First-principles data

compound & symmetry & system & theory & remark & result & observed \\
\hline
Mn$_2$Co$_2$As$_2$N & I4/mmm & - & DFT-r2SCAN & - & net spin moment 0.00 μB/atom & - \\
Cs$_2$SrScBr$_6$ & P$\bar{6}$m2 & - & r2SCAN+rVV10 & - & heat of formation -2.08 eV per atom & - \\
HfSnS3 & Pnma & - & mBJ & - & computed mBJ band gap indirectness (E$_{dir}$ − E$_g$) 0.00 eV & - \\
RbMgI$_3$ & Pnma & - & r2SCAN+rVV10 & - & cell volume per atom 37.0 Å3/atom & - \\
CH$_3$NH$_3$GeCl$_3$ perovskite & R3m & - & GW (G0W0@HSE06) & - & computed band-gap energy 5.05 eV & - \\
AgF4Mn & R-3 & - & DFT-PBE & - & heat of formation -1.93 eV per atom & - \\
VSbO$_5$ & C2/c & element: Li & DFT-r2SCAN & - & computed band gap after filling with lithium 0.63 eV & - \\
MgBeF$_4$ & Pmn2$_1$ & - & DFT-PBE & - & heat of formation -3.33 eV per atom & - \\
K2CuIO6 & P-3m1 & - & DFT-r2SCAN & - & cell volume per atom 15.5 Å3/atom & - \\
ZnAl$_2$Te$_4$ & I$\bar{4}$2m & - & r2SCAN+rVV10 & - & heat of formation -0.45 eV per atom & - \\
NiInF3 & Pm-3m & - & r2SCAN+U & - & net spin moment 0.00 μB/atom & - \\
berlinite (AlPO4) & P3121 & - & PET-MAD corrected by r2SCAN, by classical dynamics at 300 K & - & linear thermal expansion coefficient at 300 K from molecular dynamics with a DFT-corrected potential 16.0 10⁻⁶/K & - \\
CNSeCl & Pnma & - & r2SCAN+D4 & - & computed direct gap E$_g$^dir 2.18 eV & - \\
TiB$_2$ & Cmmm & - & DFT-r2SCAN & - & cell volume per atom 8.5 Å3/atom & TiB2 (P6/mmm): volume 8.55 Å³/atom (diffraction) \\
Tl$_4$HgTe$_3$ & Iba2 & - & r2SCAN+rVV10 & - & heat of formation -0.29 eV per atom & - \\
EuYbPCl & R$\bar{3}$m & - & DFT-r2SCAN & the magnetic order is undecided & net spin moment 0.00 μB/atom & - \\
MgSi(OH)6 & P1 & - & DFT-r2SCAN & - & calculated density 2.63 g/cc; decomposition energy ΔE$_d$ (compound minus competing phases) 53 meV/atom; cohesive energy 4.40 eV per atom & - \\
KAuPb & P6$_3$/mmc & - & DFT-r2SCAN & - & cell volume per atom 29.3 Å3/atom & - \\
LaCuCdAs$_2$ & P3m1 & - & r2SCAN+rVV10 & - & net spin moment 0.00 μB/atom & - \\
Ag$_2$SeS$_4$ & C2 & - & DFT-PBE & - & net spin moment 0.00 μB/atom & - \\
Sc$_2$Ti$_3$B$_4$N$_3$ & P$\bar{3}$m1 & - & DFT-PBE & - & calculated density 4.58 g/cc; cohesive energy 6.84 eV per atom; N(E$_F$) 0.14 per eV per atom & - \\
As2O6SbTl & P-3m1 & - & r2SCAN+rVV10 & - & calculated density 5.05 g/cc; decomposition energy ΔE$_d$ (compound minus competing phases) 89 meV/atom; cohesive energy 4.11 eV per atom & - \\
Rb$_3$TbI$_6$ & C2 & - & r2SCAN+rVV10 & - & heat of formation -1.65 eV per atom & - \\
CsCoCl3 & P63/mmc & - & DFT-PBE & - & heat of formation -1.23 eV per atom & - \\